Mn2Fe3VGe2N2 (space group Fmm2, orthorhombic) by DFT-PBEsol (remark: doubtful) => mass per unit volume 7.874 g/cm^3, average nearest-neighbour interatomic distance 1.992 Å, unit cell dimension a 7.542 Å, cell parameter along the b axis 7.637 Å, cell length c 7.347 Å, mean interatomic distance between iron and its 2 nearest neighbouring atoms 1.880 Å
Pb2Sn2S3Se (space group P4mm), (110) surface, 8.8 Å film by DFT (LDA) => calculated lowest direct band-gap energy E_dir 0.674 eV
Ga4Ca (space group P-1, triclinic) by r2SCAN+SOC => N(E) within ~0.4 eV of E_F 0.186 states/eV per atom
Zn4Y3Sr (space group P4/mmm, tetragonal), neutral antisite Sr on the Y sublattice (site 1 of 3), supercell of 32 atoms by DFT-r2SCAN => N(E) within ~0.4 eV of E_F 0.683 states/eV per atom
ordered GaAs0.5Sb0.5 (space group Pmn21, orthorhombic), (100) surface plane, 6.2 Å thick by DFT-r2SCAN => γ_surf 0.6 J m-2
SrAs (space group Immm, orthorhombic), neutral As vacancy, supercell of 32 atoms by DFT (LDA) (remark: doubtful) => net magnetic moment of the simulation cell (spin only) 0.438 μB, largest atomic spin magnetic moment 0.030 μB
AuFeSr2O6 (space group R-3, rhombohedral), (11-20) surface plane, 5.6 Å thick by DFT-PBEsol (remark: not the ground state) => magnetic moment per atom 0.3 μB/atom
Ni2PdCo2 (space group I4/mmm, tetragonal), (110) surface plane, 5.4 Å thick by DFT-r2SCAN => average nearest-neighbour interatomic distance 2.445 Å, vertical distance between the film's topmost and bottommost nuclei 3.969 Å, smallest interatomic separation 2.386 Å
ZrS2 (space group R-3m, rhombohedral), 2D form, number of layers: 3 by r2SCAN+D3(BJ)-ATM => valence band maximum below the vacuum level 6.8 eV [observed: ZrS2 (P-3m1): ionisation energy = 6.9 eV (single crystal, (001) face, photoemission threshold)]
Cd4MgS3TeSe (space group Pm, monoclinic) by DFT-PBEsol => V/N 27 Å^3/atom
Ga2Cu5In (space group I4/mmm, tetragonal) by DFT-PBEsol => N(E) within ~0.4 eV of E_F 0.237 states/eV per atom, frequency of the highest optical mode at Γ in the computed cell 244.8 cm-1
AuZr2C (space group P21/m, monoclinic) by vdW-DF3-opt1 => N(E) within ~0.4 eV of E_F 0.617 states/eV per atom
AgNa4Cl5 (space group R-3m, rhombohedral), (11-20) surface plane, 4.0 Å thick by DFT-PBEsol => average nearest-neighbour interatomic distance 2.599 Å, vertical distance between the film's topmost and bottommost nuclei 2.469 Å, smallest interatomic separation 2.516 Å
AuPd2Zr2 (space group Cmcm, orthorhombic) by DFT-PBEsol => lowest q = 0 optical phonon frequency ν_opt (minus sign if imaginary) 54.89 cm-1
trirutile VTa2O6, Si-on-O substitution (site 1 of 2), 1 of 24 replaced by OFR2 (remark: not the ground state) => net magnetic moment of the simulation cell (spin only) 10 μB, largest atomic spin magnetic moment 2.381 μB
BaPtTeO6 (space group P312), (11-20) surface, 10.5 Å film by DFT-r2SCAN (remark: doubtful: the cells may differ in a second way, such as a distortion that only some of them made, so their differences needn't come from the stated change) => valence band maximum below the vacuum level 5.7 eV